- Cs5CuSe3 in P63/mmc: PBE calculated band-gap energy 1.6 eV
- MnCl3 in R-3: r²SCAN+U+rVV10 maximum local magnetic moment 4.22 μ_B, magnetic polarization J 0.54 T, absolute spin polarisation at the Fermi level 100 %, magnetic energy difference ΔE = E<sub>other</sub> − E<sub>FM</sub> (lowest-energy other order) 42 meV per magnetic atom
- RbPF6 in R-3: r²SCAN+rVV10 cell volume per atom 14 A^3/atom
- sulfur(II) bromide in Pnn2, #34: r²SCAN+D4 net magnetization 0.0 μB/atom
- CsFeSi<sub>2</sub>O<sub>6</sub> in P1, #1: r²SCAN+U maximum local magnetic moment 3.75 μ_B, magnetic energy difference ΔE = E<sub>other</sub> − E<sub>FM</sub> (lowest-energy other order) -110 meV per magnetic atom
- pyrite-type PtP2 in Pa-3: r²SCAN+rVV10 theoretical density 9.16 g/cm3, formation energy with respect to competing phases -362 meV atom⁻¹, atomization energy per atom 5.20 eV atom⁻¹; vs expt.: density 9.01 g/cm³
- PmAu2Bi in Fm-3m: r2SCAN theoretical density 13.10 g/cm3, formation energy with respect to competing phases 79 meV atom⁻¹, density of states at the Fermi level 0.36 per eV per atom
- FeSbO4 in I41md: PBE0 maximum local magnetic moment 4.04 μ_B, magnetic polarization J 0.00 T, magnetic energy difference ΔE = E<sub>other</sub> − E<sub>FM</sub> (lowest-energy other order) -94 meV per magnetic atom
- TiFeCoSi in F-43m, #216: PBE net magnetization 0.2 μB/atom; vs expt.: saturation moment per atom 0.3108 μB (magnetometry)
- ordered VBr<sub>2.5</sub>Cl<sub>0.5</sub> in Fdd2, #43: r²SCAN+U+rVV10 net magnetization 0.0 μB/atom
- Mn<sub>2</sub>V<sub>2</sub>O<sub>9</sub> in C2/m, #12: r2SCAN enthalpy of formation -2.1 eV atom⁻¹
- KPdCrF<sub>6</sub> in R3, #146: r2SCAN theoretical density 3.86 g/cm3, formation energy with respect to competing phases 29 meV atom⁻¹, atomization energy per atom 4.06 eV atom⁻¹
- paratellurite (tellurium(IV) oxide): r2SCAN cell volume per atom 15 A^3/atom; vs expt.: volume 14.70 Å³/atom (diffraction)
- ordered W<sub>0.5</sub>Mo<sub>0.5</sub>Cl<sub>2</sub>F in Cm, #8: r²SCAN+rVV10 maximum local magnetic moment 1.13 μ_B, magnetic polarization J 0.00 T
- NiCo<sub>2</sub>FeSe<sub>4</sub> in I-42m, #121, double counting: fixed, kelvin: 600: PBEsol+DMFT at 600 K with a fixed double counting, paramagnetic gap in the paramagnetic DMFT spectral function 0.0 eV, maximum persistent local moment μ<sub>loc</sub> (one Cartesian component, paramagnetic DMFT) 2.7 μ_B, largest single-axis instantaneous local moment from dynamical mean-field theory 2.94 μ_B
- TiGe2O6 in Pmn21: r2SCAN theoretical density 5.51 g/cm3, formation energy with respect to competing phases 9 meV atom⁻¹, atomization energy per atom 5.59 eV atom⁻¹
- BaMn3O6 in C2/m: r2SCAN theoretical density 5.75 g/cm3, formation energy with respect to competing phases 42 meV atom⁻¹, atomization energy per atom 5.18 eV atom⁻¹, density of states at the Fermi level 0.15 per eV per atom
- FeMoO4 in Cmmm, transition: Néel: r²SCAN+U fit to orders mean-field T_N from exchange constants fitted to magnetic orderings 347 K, magnon velocity from energy mapping 12.9 km/s
- TaReOsSi in F-43m, #216: r2SCAN theoretical density 16.73 g/cm3, formation energy with respect to competing phases 107 meV atom⁻¹, atomization energy per atom 7.43 eV atom⁻¹, density of states at the Fermi level 0.08 per eV per atom
- Cd<sub>2</sub>As<sub>2</sub>Te<sub>5</sub> in C2, #5: r2SCAN theoretical density 4.88 g/cm3, formation energy with respect to competing phases 74 meV atom⁻¹, atomization energy per atom 2.31 eV atom⁻¹
- UB in C2/m: r2SCAN net magnetization 0.0 μB/atom
- Bi3NF6 in Pbcm: r²SCAN+rVV10 modulus of rigidity 30 GPa, Young's modulus E 78 GPa
- Bi4Al3I13 in Cm: r²SCAN+D4 cell volume per atom 43 A^3/atom
- ScMgAl in P-62m, #189: PBE net magnetization 0.0 μB/atom